Simulation summary

At the HSE06@PBE level, a sheet of Sn3S2Se4 [C2/m] (2 layers) shows a calculated lowest direct band-gap energy E_dir of 1.745 eV.
According to HSEsol, a (0001) slab of quartz (SiO2) [#152] (9.1 Å thick film) has a calculated lowest direct band-gap energy E_dir of 5.373 eV. Measurements on bulk SiO2 (P42/mnm) find an optical gap of 8.75 eV (single crystal, 290 K, optical absorption threshold).
At the hybrid DFT (HSE06) level, rhombohedral LiSbO3(11-20) surface [#148] (5.2 Å thick film) shows a calculated lowest direct band-gap energy E_dir of 3.648 eV.
At the DFT (r2SCAN) level, monoclinic ordered RuGe0.5Si0.5 [#4] shows a calculated lowest direct band-gap energy E_dir of 0.357 eV. In the lab, RuGe0.5Si0.5 (alloy, P213) shows a band gap of 0.2 eV (electrical transport).
According to WC, 4H-SnS2 has a calculated lowest direct band-gap energy E_dir of 1.332 eV. As measured, SnS2 (CdI2 type (C6), P-3m1) has a smallest direct gap of 2.88 eV (direct transition, optical absorption).
At the HSE06@PBE level, GaN(10-10) surface (8.4 Å thick film) shows a calculated lowest direct band-gap energy E_dir of 2.679 eV. Experiment gives bulk GaN (wurtzite, P63mc) a band gap of 3.5 eV.
At the DFT (PBEsol) level, orthorhombic In2GaPAs2(010) surface [#44] (8.3 Å thick film) shows a calculated lowest direct band-gap energy E_dir of 0.805 eV.
According to HSE06+D3(BJ), a two-dimensional crystal of rhombohedral Sb2Se3 [#166] (1L nanosheet) has a calculated lowest direct band-gap energy E_dir of 1.225 eV. In the lab, bulk Sb2Se3 (Pnma) shows a smallest direct gap of 1.22 eV.